- fcc Co: DFT (r2SCAN) D_calc 9.049 g cm⁻³, avg. NN distance rNN 2.482 Å, unit-cell parameter a 3.510 Å, average Co-site bond length (12 nearest neighbors) 2.482 Å [experiment: density = 8.8 g/cm³ (fcc, 298 K), a = 3.552 Å (fcc, 298 K, metastable phase)]
- orthorhombic TaNbN2 in No. 44, biaxial ε∥ = +0.8%, (001) plane: DFT-PBEsol unit-cell parameter a 2.953 Å, unit-cell parameter b 5.776 Å, c-axis length 5.051 Å, D_calc 11.64 g cm⁻³, avg. NN distance rNN 2.219 Å, shortest Nb–neighbor distance in the first coordination shell 2.219 Å
- orthorhombic SrMgF4 in No. 31: HSE06@PBE calculated band-gap energy 8.2 eV
- zincblende SiGe: DFT-PBE isotropic shear modulus μ (Hill approximation) 56.22 GPa, polycrystalline Young's modulus (Hill) 134.6 GPa, relative total energy (Imm2 phase taken as zero) 3.71 meV per atom, Voigt-Reuss-Hill Poisson ratio ν_VRH 0.197, empirical Vickers hardness estimate 8.490 GPa
- cubic Ge5SiN8 in No. 216, biaxial ε∥ = +3%, (111) plane: PET-MAD-S 1.6 (machine-learned potential) mean atomic volume 10 Å³ per atom
- trigonal ScTaFe4 in No. 164: DFT-PBE unit-cell parameter a 4.869 Å, c-axis length 7.952 Å
- rhombohedral TaNbC2 in No. 166: PET-MAD-S 1.6 (machine-learned potential) mean atomic volume 11 Å³ per atom
- tetragonal RuCoNiSi6 in No. 107: DFT-PBE density of states within about 0.2 eV of the Fermi energy 0.376 states/eV per atom
- orthorhombic GeSi11 in No. 25: DFT (r2SCAN) bulk modulus B 95 GPa
- cubic Mn2Ta2O7 in No. 227, biaxial ε∥ = +1.6%, (001) plane: DFT-PBE (remark: not the ground state) mean atomic volume 13 Å³ per atom
- GeSSe in P-3m1: PBE+D3(BJ) density of states within about 0.2 eV of the Fermi energy 0.201 states/eV per atom, isotropic shear modulus μ (Hill approximation) 21.00 GPa, polycrystalline Young's modulus (Hill) 53.55 GPa, second-order elastic constant C11 124.1 GPa, second-order elastic constant C12 49.39 GPa, second-order elastic constant C13 15.44 GPa
- BaSrSn2Se6 in Imm2: DFT-PBEsol mean atomic volume 28 Å³ per atom
- tetragonal La2TiScO6 in No. 123: MACE-MPA-0 (machine-learned potential) (remark: without LO-TO splitting) maximum zone-center phonon frequency (no LO-TO splitting) 674 cm⁻¹
- orthorhombic Hf3ZrO8 in No. 65, pressure: 5 GPa: DFT (r2SCAN) maximum first-shell Hf–neighbour separation r_max 2.175 Å, relative volume change -1.750 %
- trigonal BiSbTe2 in No. 156, biaxial ε∥ = -3.6%, (0001) plane: vdW-DF-cx mean atomic volume 32 Å³ per atom
- tetragonal Sr2TiMoO6 in No. 123: CHGNet 0.3.0 (machine-learned potential) lowest optical-branch frequency at the BZ center (negative for an imaginary mode) -102.4 cm⁻¹
- fluorite CeO2: DFT-PBE (remark: without LO-TO splitting) maximum zone-center phonon frequency (no LO-TO splitting) 417 cm⁻¹ [experiment: highest zone-centre phonon = 465 cm⁻¹ (fluorite)]
- orthorhombic Ba2ZrTiO6 in No. 38, under uniaxial strain of -1% in the [100] direction: DFT-PBE conduction-band effective mass 0.72 mₑ
- tetragonal Sr3HfTiO7 in No. 107: WC conduction-band effective mass 0.64 mₑ
- monoclinic In2GaAlN4 in No. 8, biaxial ε∥ = +2.4%, (001) plane: PET-OMat-S (machine-learned potential) elastic strain energy 12.05 meV per atom, mean in-plane stress (negative in compression) 5.834 GPa
- trigonal CdAl2HfO6 in No. 164, (0001)-plane biaxial strain: +3%, cell clamped out of plane: DFT-PBE (remark: without LO-TO splitting) maximum zone-center phonon frequency (no LO-TO splitting) 873 cm⁻¹
- In2CoF4 in I4/mmm: hybrid DFT (HSE06) maximum site-projected spin moment 2.641 μB
- WC-type MoN in P-6m2: DFT (LDA) density of states within about 0.2 eV of the Fermi energy 0.525 states/eV per atom, avg. Fermi velocity vF 6.424 10⁵ m/s
- trigonal Ge2Ga2Te5 in No. 164: DFT (LDA) density of states within about 0.2 eV of the Fermi energy 0.391 states/eV per atom